disodium sulfide (Na2S) in P63mc | r2SCAN+rVV10 | calculated VBM–CBM gap 2.78 eV
PmInTe2 in R-3m | DFT (r2SCAN) (remark: 4f moments left out) | magnetization M 0.00 μB per atom
SbTeI in P3m1 | DFT (r2SCAN) | high-frequency dielectric constant 12.88
SnBr2Cl4 in C222 | DFT (PBE) | magnetization M 0.00 μB per atom
SrHgPb in P63mc | DFT (LDA) | mean atomic volume 28.1 Å3/atom
LaGeB in I41md | DFT (PBEsol) | calculated VBM–CBM gap 0.00 eV
K2NbO3(OH) in Cm | DFT (r2SCAN) | static dielectric constant κ 42.1
CaCl2F8 in P4/nbm | DFT (r2SCAN) | magnetization M 0.00 μB per atom
zinc metavanadate (ZnV2O6) in Pm | DFT (r2SCAN) | mean atomic volume 12.9 Å3/atom; vs experimental value: ZnV2O6 (C2): volume = 11.07 Å³/atom (diffraction)
K2CdGe2F12 in R3m | DFT (r2SCAN) | calculated density 3.62 g/cm3 | energy relative to the most stable decomposition products 37 meV per atom | cohesive energy (E_coh) 4.03 eV per atom
KPbHS2 in Cm | r2SCAN+rVV10 | formation energy -0.79 eV per atom
ScTiNi2Si2 in P21/m | DFT (r2SCAN) | calculated VBM–CBM gap 0.00 eV
K4HgSb2 in R-3m | r2SCAN+rVV10 | formation energy -0.54 eV per atom
LiScNi2Sb2 in P-4m2 | r2SCAN+rVV10 | net transport spin polarization along the majority-spin direction 0.0 %
thallium vanadium sulfide (Tl3VS4) in I-43m, temperature: 600, doping: 21 | a relaxation time of 10 fs in r2SCAN with spin-orbit coupling | maximum n-type power factor at 600 K (τ = 10 fs) 37.3 μW/(cm K²) | maximum p-type power factor at 600 K (τ = 10 fs) 50.1 μW/(cm K²)
Li2RuONCl5 in Pmn21 | DFT (r2SCAN) | magnetization M 0.00 μB per atom